Crystal; Symmetry; Case; Theory; Remark; Result; experimental value
anti-ThCr2Si2-type La₂BiO₂; -; -; r²SCAN+rVV10; -; DOS within ~0.2 eV of EF 0.151 states/eV per atom; -
c-hafnium(IV) nitride; -; -; WC; -; mh* (harmonic average over directions) 0.599 mₑ; -
trigonal tellurium; -; pressurized to 2 GPa; PBE+D3; -; cell volume per atom 31.7 Å³ per atom; Te (P3221) at ambient pressure: volume = 33.77 Å³/atom (diffraction)
15R-zinc sulfide; R3m; initially R3m, polymorph 2; r2SCAN; -; "crystal density 4.135 g/cm^3; mean nearest-neighbour distance 2.333 angstrom; lattice parameter along the a axis 3.809 angstrom; c-axis length 46.73 angstrom; shortest Zn nearest-neighbor distance 2.332 angstrom"; "a = 3.82, c = 46.8 Å (15R, hexagonal axes); ZnS (phase not stated): density = 3980 kg/m³ (298 K)"
monoclinic Si₃C; P2₁/m; -; PBE; -; cell volume per atom 15.6 Å³ per atom; -
trigonal In₄TeSeS₂; P3m1; -; PET-OMAD-S+D3(BJ) (machine-learned potential); without LO-TO splitting; ω_max(Γ) 263 cm⁻¹; -
rhombohedral LiAgNb₂O₆ (lithium silver niobium oxide); R3; (0001) biaxial strain, ε = +3.6%; GLLB-SC; doubtful; effective mass of electrons 2.12 mₑ; -
hexagonal Na₃Ba₃BiP₂ (sodium barium bismuth phosphide); P6̄; shear strain of +5.4% between the [0001] and [112̄0] directions; PBEsol; -; "mh* (harmonic average over directions) 0.228 mₑ; strain-induced change in total energy 6.670 meV atom⁻¹; σ_shear 1.299 GPa"; -
trigonal HfZr₃Nb₂N₆ (hafnium zirconium niobium nitride); P3m1; (0001) biaxial strain, ε = +0.5%; PBEsol; -; cell volume per atom 11.3 Å³ per atom; -
trigonal TiRuNbN₃ (titanium ruthenium niobium nitride); P3m1; -; PET-OMat-S (machine-learned potential); -; "single-crystal elastic constant C44 72.98 GPa; Poisson's ratio (Voigt–Reuss–Hill average) 0.347; polycrystalline longitudinal sound velocity 6.866 km s⁻¹; aggregate shear-wave velocity VS 3.326 km s⁻¹; Debye temperature from elastic constants 512.4 K"; -
hexagonal TaNbC₂ (tantalum niobium carbide); P6̄m2; -; PET-MAD-S 1.6 (machine-learned potential); -; B0 245 GPa; -
monoclinic WMo₃S₃Te₅; Cm; -; optB88-vdW; doubtful: it includes the strain energy of another functional's geometry; formation energy from the elements -0.46 eV per atom; -
RuRhCo2; R-3m; -; PBEsol; -; "DOS within ~0.2 eV of EF 1.387 states/eV per atom; average Fermi velocity 3.502 10⁵ m/s; DOS spin polarization near EF -14.85 %; max. atomic spin moment ms 1.222 μ_B"; -
In2Ga3N5; C2; -; r2SCAN; -; calculated electronic band gap 1.11 eV; In2Ga3N5 (alloy, P63mc): band gap = 2.05 eV (film, optical transmission)
trigonal GeSiO₄; P321; pressurized to 3 GPa; rigid-ion Morse (force field); -; cell volume per atom 17.2 Å³ per atom; -
TiV4Si3; I4/mcm; -3% biaxial strain in the (001) plane; PBE; doubtful: the average over energy may be far from the value at the Fermi level itself, and can even change the other way; DOS within ~0.4 eV of EF 0.868 states/eV per atom; -
rutile (titanium dioxide); -; -2.4% strain applied along the [001] axis; PBE+D3(BJ)-ATM; doubtful; effective mass of electrons 0.81 mₑ; unstrained TiO2 (anatase, I41/amd): electron mass = 1 m_e (smallest effective mass, slightly oxygen-deficient)
tetragonal TlAl₂CSb; P4mm; -; rSCAN; doubtful: it includes the strain energy of another functional's geometry; formation energy from the elements 0.24 eV per atom; -
monoclinic SnSi₁₁ (tin silicide); Cm; -; GFN1-xTB (tight binding); -; cell volume per atom 22.6 Å³ per atom; -
LiInBr2I2; P2/m; +1% biaxial strain in the (100) plane; PET-OMAD-S+D3(BJ) (machine-learned potential); -; cell volume per atom 28.7 Å³ per atom; -
trigonal Re₃VS₅Se₃; P3m1; -; optB86b-vdW; doubtful: it includes the strain energy of another functional's geometry; formation energy from the elements -0.46 eV per atom; -
cubic strontium sulfide (SrS); Fm3̄m; at the lattice parameters of SrSe; PBE+D3; -; "⟨ε∞⟩ 4.493; long-wavelength index of refraction (isotropic average) 2.120; signed birefringence (nε − nω) 0.000"; "unstrained SrS (Fm-3m): refractive index = 2.11 (at 590 nm); unstrained SrS (rock-salt, Fm-3m): electronic permittivity = 4.36"
trigonal Cd₂BiAsS₆; P3̄1m; -; PBE; -; "crystal density 4.506 g/cm^3; mean nearest-neighbour distance 2.530 angstrom; lattice parameter along the a axis 6.624 angstrom; c-axis length 6.800 angstrom; first-shell ⟨d⟩ at the S site 2.652 angstrom"; -
delafossite CuRhO₂; -; shear strain of +1.5% between the [0001] and [11̄00] directions; PBEsol; doubtful; mh* (harmonic average over directions) 1.955 mₑ; -
hexagonal TiSiC₂; P6₃mc; -; PBEsol; -; cell volume per atom 11.6 Å³ per atom; -
CdZnSi2O6; R3; +1.5% biaxial strain in the (0001) plane; PBEsol; -; effective mass of electrons 0.30 mₑ; -
calcite-type gallium borate; R3̄c; (0001) biaxial strain, ε = +3%; LDA; -; calculated direct band gap 3.479 eV; -
rock-salt sodium bromide; -; pressurized to 1.5 GPa; r2SCAN; -; cell volume per atom 24.6 Å³ per atom; NaBr (Fm-3m) at ambient pressure: volume = 26.64 Å³/atom (diffraction)
TaNbP2; Imm2; -; PBE; -; formation energy from the elements -0.99 eV per atom; -
cubic perovskite calcium stannate; Pm3̄m; -; GLLB-SC; doubtful; mh* (harmonic average over directions) 1.103 mₑ; -
monoclinic HfPtTe₄ (hafnium platinum telluride); P2/m; -; rev-vdW-DF2; -; formation energy from the elements -0.48 eV per atom; -
cubic thallium iodide (TlI); Fm3̄m; -; PBE; -; "lattice parameter along the a axis 7.126 angstrom; crystal density 6.081 g/cm^3; mean nearest-neighbour distance 3.563 angstrom; shortest bond length from Tl to its first coordination sphere 3.563 angstrom; distance from Tl to its farthest first-shell neighbor 3.563 angstrom"; TlI (phase not stated): density = 7.1 g/cm³ (one of two forms listed, form not named)